Computed values

Formula; Space group; Case; Functional; Cell volume per atom [Å3/atom]; measured
PbCdSn2Te4; P2/m; -0.8% uniaxial strain along [001]; BEEF-vdW; 33.5; -
SnInAu; P42/mmc; -; PBEsol; 24.0; -
TiZrSi; P4/nmm; -; PET-MAD-S 1.6 (machine-learned potential); 17.8; -
Zr2ZnN; R-3m; -; PET-OMat-S (machine-learned potential); 16.3; -
GaLaOS2; Pbcm; -; r²SCAN+D3(BJ)-ATM; 18.4; -
ZrNbZn6; P4/mmm; -; TPSS; 15.4; -
La4PAsSb2; P2/m; -0.5% uniaxial strain along [001]; HSE06; 31.5; -
SnCu2MgTe3Se; Cm; -; vdW-DF-cx; 28.6; -
Al2Cd4AsPN8; Pm; -; LDA; 12.2; -
SnRhZrLi; F-43m; -; HISS; 16.4; -
TlTa3; P4/mmm; at 1.5 GPa; PET-OMat-S (machine-learned potential); 19.1; -
CuAl; Cmmm; -; HSE06; 15.2; CuAl (C2/m): volume = 14.03 Å³/atom (diffraction)
Li2BiSbSe4; P2/m; -; r²SCAN+D3(BJ); 23.1; -
MnCa2N2; C2/m; -; r2SCAN; 15.6; -
Si4C3Ge; P-43m; at 16 GPa; r2SCAN; 11.6; -
lithium iodide (LiI); P63/mmc; -; LDA; 29.1; LiI (Fm-3m): volume = 27.00 Å³/atom (diffraction)
AlLaLi2O4; I-42m; -; HSEsol; 10.9; -
Ca6MgCd3In2; I4mm; -; PBEsol; 27.4; -
InCu2Ca; P4/mmm; -; PBEsol; 18.5; -
La2SrS2F4; I4/mmm; +1% biaxial strain in the (001) plane; r²SCAN+rVV10; 18.1; -
hexagonal lanthanum oxide; P-3m1; -; PBEsol; 16.0; La2O3 (Ia-3): volume = 18.62 Å³/atom (diffraction)
Sr2Mg2HfScAu4; C222; -; PET-OMat-S (machine-learned potential); 24.8; -
rock-salt SnTe; Fm-3m; -; HISS+SOC; 31.8; volume = 31.55 Å³/atom (diffraction)
ScBa2O3F; P4/nmm; -; HSE06; 16.7; -